LaRu2P2 (space group I4/mmm), compare: elements
functional: GGA-PBEsol
band gap calculated with the PBEsol functional: 0.00 eV
measured: band gap 0 eV (a metal, no gap)